Simulation summary

crystal & symmetry & system & theory & remark & index of refraction & refractive index anisotropy (Δn) & lab value \\
\hline
eulytine (Bi4Si3O12) & - & - & revPBE+D3 & of the electrons alone, at long wavelengths & 2.07 & 0.000 & refractive index = 2.05 (at 589 nm) \\
ZnO & - & - & revPBE+D3 & of the electrons alone, at long wavelengths & 2.24 & 0.0166 & refractive index = 1.99 (powder, at 589 nm, average index), size of the birefringence = 0.016 (zincite, at 589 nm, natural crystal, 99.63% ZnO) \\
chalcopyrite CdSiAs2 & I-42d & on the r2SCAN structure & r2SCAN with independent particles and G0W0's gap & at long wavelengths & 3.25 & 0.0213 & - \\
scheelite-type WBaO4 & - & - & DFT (PBEsol) & of the electrons alone, at long wavelengths & 1.88 & 0.00252 & refractive index = 1.84 (tetragonal, at 1064 nm) \\